Calculated properties

La4Ir4NiPd in C2/m by PBEsol -> bulk modulus B 127 GPa
Zr2PdAu3Al2 in P3m1 by EAM (force field) -> bulk modulus B 99 GPa
KRbNa2Se2 in P4mm by PET-OMat-S+D3(BJ) (machine-learned potential) -> bulk modulus B 22 GPa
Al3NP2 in P3m1 by PBEsol -> bulk modulus B 102 GPa
Lu5ScTaO12 in P1 by MACE-MPA-0 (machine-learned potential) -> bulk modulus B 155 GPa
m-hafnia, at 6 GPa by PBEsol -> bulk modulus B 191 GPa; vs lab value: HfO2 (P21/c): bulk modulus 195 GPa (X-ray diffraction under pressure)
FrCs2I3Br6 in C2/m by PET-MAD-S 1.6 (machine-learned potential) -> bulk modulus B 12 GPa
BaSrZnAs2 in Cmc21 by PBEsol -> bulk modulus B 44 GPa
fcc calcium by LDA -> bulk modulus B 19 GPa; vs lab value: bulk modulus 18.4 GPa (0 K)
Ta2CuAl3 in R-3m by EAM (force field) (remark: doubtful: it relaxed to a cell whose proportions differ from the given one's by over 8%) -> bulk modulus B 116 GPa
NaSbF6 (sodium hexafluoroantimonate) in R-3 by PBEsol -> bulk modulus B 6 GPa
W2MoC3 in Cm by PET-OMat-S (machine-learned potential) -> bulk modulus B 366 GPa